DFT results

When rhombohedral CsAcSeTe in R3m is calculated with PET-OMat-S (machine-learned potential), the volume is 43.0 Å³/atom.
When monoclinic La2SbTe in C2/m is calculated with DFT (PBEsol), the volume is 33.1 Å³/atom.
When monoclinic Au2Ag8InSb in C2/m is calculated with PET-MAD-S 1.6 (machine-learned potential), the volume is 18.6 Å³/atom.
In experiments on unstrained AgAlS2 (P3m1), the volume is 18.14 Å³/atom (diffraction). When rhombohedral AgAlS2 in R-3m (+1% biaxial strain in the (0001) plane) is calculated with DFT (PBEsol), the volume is 19.6 Å³/atom.
We ran hybrid DFT (HSE06) on tetragonal Li3AgBr2 in I4/mmm and found that its volume is 21.0 Å³/atom.
We ran DFT (r2SCAN) on CoPt7 in I4/mmm and found that its volume is 14.9 Å³/atom.
We ran PET-MAD-S 1.6 (machine-learned potential) on monoclinic ordered Si0.5Ge0.5 in C2/m and found that its volume is 21.4 Å³/atom.
When rhombohedral Pb4ZnS3Se2 in R3m is calculated with AM05, the volume is 24.7 Å³/atom.
When monoclinic Ba3SrGe2S8 in Pm is calculated with WC, the volume is 26.4 Å³/atom.
When orthorhombic K2Li2SnTe4 in C222 is calculated with PET-OMat-S+D3(BJ) (machine-learned potential), the volume is 32.4 Å³/atom.
We ran DFT (PBEsol) on rhombohedral CsClI6 in R-3m and found that its volume is 44.1 Å³/atom.
When rhombohedral Pb2Zn3STe4 in R3m is calculated with DFT (r2SCAN), the volume is 32.6 Å³/atom.
We ran MS0 on rhombohedral BeCd2ZnTe4 in R3m (+2% biaxial strain in the (0001) plane) and found that its volume is 30.8 Å³/atom.
When cubic ZrPd2In in Fm-3m is calculated with DFT (PBEsol), the volume is 17.4 Å³/atom.
We ran EAM (force field) on monoclinic PdAu in C2/m and found that its volume is 15.8 Å³/atom.
We ran HSE03 on orthorhombic ordered Zr0.5Ti0.5Zn2 in Pmmm and found that its volume is 16.3 Å³/atom.
We ran MS1 on rhombohedral Y2CS in R3m and found that its volume is 19.3 Å³/atom.
When monoclinic ZrPt2S4Se2 in Cm is calculated with rev-vdW-DF2, the volume is 21.5 Å³/atom.
When hexagonal Ca2PdCuP2 in P-6m2 is calculated with DFT (r2SCAN), the volume is 19.2 Å³/atom.
We ran SevenNet-0 (machine-learned potential) on trigonal K3H2F in P-3m1 and found that its volume is 21.8 Å³/atom.
We ran DFT (PBEsol) on rhombohedral SbAl3BAs5 in R3m and found that its volume is 22.5 Å³/atom.
When HfNbSn in Fmm2 is calculated with hybrid DFT (HSE06), the volume is 20.2 Å³/atom.
We ran hybrid DFT (HSE06) on tetragonal Ta5Co in P4/mmm and found that its volume is 16.7 Å³/atom.
When LuAg2In in Fm-3m is calculated with r2SCAN-L, the volume is 20.5 Å³/atom.